## hexagonal CuAgSr in P-6m2, (11-20)-oriented surface, 13.4 Å film
LDA results
remark: doubtful: it includes the strain energy of another functional's geometry
surface energy: 1.09 J m⁻²

## orthorhombic CrInS3 in Cmc2_1, isolated sheet, 2 layers
r2SCAN+rVV10 results
CBM depth below vacuum: 5.05 eV

## orthorhombic HgMgSrBaN in Pmmm
BEEF-vdW results
V/N: 27.3 Å3/atom

## EuAgSeF in P4/nmm, (100) surface, 10.2 Å film
PBEsol results
remark: doubtful
WF: 3.17 eV

## PdRh4, (001) thin film, about 14 Å thick ({110} on the underlying cubic axes), with Co for the outermost Rh
HSE06 results
total magnetic moment per atom: 1.28 μB/atom

## monoclinic ordered LiBr0.5I0.5 in Cm, (010)-oriented surface, 8.6 Å film
HSE06 results
theoretical direct gap E_g,dir: 5.551 eV

## rhombohedral CuAuRh2Mg4 in R-3m
MS-B86bl results
density of states within about 0.4 eV of the Fermi energy: 0.367 states/eV per atom

## tetragonal Pd8Mn in I4/mmm, (100)-oriented surface, 8.2 Å film
HSE06 results
theoretical energy gap: 0.00 eV

## Ta2NbO6 in P42/mnm, (101) surface, 8.6 Å film
HSE06 results
IP: 5.16 eV

## SrZnIn2Sn in I4mm, (100) surface, 4.7 Å film
r2SCAN results
WF: 3.98 eV

## cubic PdPt6Mg in Fm-3m, neutral Pt vacancy, 32-atom cell, from the pure elements
PET-OMAD-S (machine-learned potential) results
E_form: 1.57 eV

## tetragonal MoCs2OBr5 in I4mm, (100)-oriented surface, 3.7 Å film
PBEsol results
total magnetic moment per atom: 0.11 μB/atom

## AgRu5Y6, (001) thin film, about 7 Å thick ({110} on the underlying cubic axes)
HISS results
WF: 3.77 eV

## tetragonal SiO2 in I4_1/amd, O-site N (site 1 of 3), 6.25% N
SCAN+rVV10 results
total spin magnetic moment of the cell: 1 Bohr magnetons
maximum site-projected spin moment: 0.596 Bohr magnetons

## Ti5Se4 in I4/m
PBEsol results
V/N: 17.5 Å3/atom

## TaV3Mo2Os2 in Pn-3m
SevenNet-l3i5 (machine-learned potential) results
ΔE_f: -0.34 eV/atom

## trigonal GaBaNaF6 in P312
LDA results
theoretical largest spacing between adjacent energy levels near the Fermi level: 5.926 eV
theoretical HOMO-LUMO gap: 5.926 eV

## orthorhombic TaYO4 in Pmn2_1
MACE-MPA-0 (machine-learned potential) results
ΔE_f: -3.22 eV/atom
observed: TaYO4 (M' monoclinic, P2/c): formation enthalpy = -2067 kJ/mol (powder, 298 K, oxide melt solution calorimetry with literature oxide enthalpies)

## trigonal NbSi2 in P3_112, Nb-site Zr, 1 in 9
r2SCAN+SOC results
density of states within about 0.4 eV of the Fermi energy: 0.286 states/eV per atom

## In5Ga2P6As in R3m, neutral As-on-Ga antisite (next to 1 As and 3 P), 42-atom cell, from the pure elements
MACE-MPA-0+D3(BJ) (machine-learned potential) results
E_form: 1.66 eV

## monoclinic ScY7O12 in Pm
r2SCAN results
ΔE_f: -3.75 eV/atom

## monoclinic Sn3Ge7Si2 in Cm, neutral Sn vacancy (site 2 of 3), 36-atom cell, from the pure elements
PBEsol results
E_form: 2.13 eV

## tetragonal Os2NpSi2 in I4/mmm, Os-site Cu, 1 in 10
PBEsol results
lattice parameter a: 4.081 Å
lattice constant c: 9.694 Å
average distance from the dopant site to its 4 nearest neighbors: 2.383 Å
relative change in volume per atom: -0.595 %

## L10 NiCo, (110)-oriented surface, 8.6 Å film
PBEsol results
WF: 4.87 eV

## Sc2BiSe in R3m, (11-20) surface, 7.8 Å film
r2SCAN results
surface energy: 0.82 J m⁻²

## monoclinic NiMnS4 in C2/m, isolated sheet, 2 layers
LDA results
remark: doubtful
spin polarisation near the Fermi level: -11.41 %

## H2Cd2O3, neutral H vacancy in a sheet, 28-atom cell, from the pure elements
PBEsol results
E_form: 2.64 eV

## cubic GaZnMn2 in Fm-3m
PBEsol results
density of states within about 0.2 eV of the Fermi energy: 0.625 states/eV per atom
avg. Fermi velocity v_F: 3.071 10⁵ m/s
spin polarisation near the Fermi level: -57.86 %
modulus of rigidity (Hill average): 34.79 GPa
VRH Young's modulus: 97.07 GPa
elastic stiffness c11: 155.1 GPa

## Y5Pd4In in P4/mmm, (101) surface, 6.9 Å film
PBEsol results
mean nearest-neighbour distance: 2.833 Å
separation of the film's two opposite outermost atomic planes: 6.108 Å
minimum distance between any two atoms: 2.739 Å

## orthorhombic Mo2Nb2Zr in Cmcm
PET-MAD-S 1.6 (machine-learned potential) results
remark: without LO-TO splitting
top zone-centre optical mode: 210 cm⁻¹

## trigonal Al6OsReU4 in P-3m1
PBEsol results
V/N: 17.6 Å3/atom

## hexagonal Sn2In3CoCa3 in P-62m, Sn-site Cd, 1 in 6
SCAN+rVV10 results
density of states within about 0.4 eV of the Fermi energy: 0.544 states/eV per atom